First-principles data

At the PET-OMat-S (machine-learned potential) level, trigonal CoFeMn (P3m1) shows an energy of formation of 0.07 eV/atom.

At the r2SCAN meta-GGA level, orthorhombic Co$_5$IrTa$_2$ (Amm2) (remark: doubtful: it includes the strain energy of another functional's geometry) shows an energy of formation of -0.17 eV/atom.

According to MACE-MPA-0 (machine-learned potential), wurtzite BeS (P6$_3$mc) has an energy of formation of -1.06 eV/atom. In experiments on BeS (F-43m), the formation enthalpy is -233 kJ/mol (298 K, thermochemical tables).

According to PET-OMat-S (machine-learned potential), orthorhombic GeIn$_2$S$_2$Te$_2$ (Imm2) has an energy of formation of -0.20 eV/atom.

At the DFT (PBE) level, 33R-CSi shows an energy of formation of -0.27 eV/atom. As measured, CSi (β, cubic, F-43m) has a formation enthalpy of -65.3 kJ/mol (298 K).

At the r2SCAN meta-GGA level, trigonal C$_5$Mo$_2$TaW$_2$ (P3m1) (P3m1 order with 17% unlike pairs) shows an energy of formation of -0.24 eV/atom.

At the DFT (PBEsol) level, rhombohedral BBe$_2$F$_2$KO$_3$ (R32) (started as R32) shows an energy of formation of -2.89 eV/atom.

According to DFT (PBE), monoclinic MoPdSi$_2$ (P2$_1$) (remark: doubtful: it includes the strain energy of another functional's geometry) has an energy of formation of -0.37 eV/atom.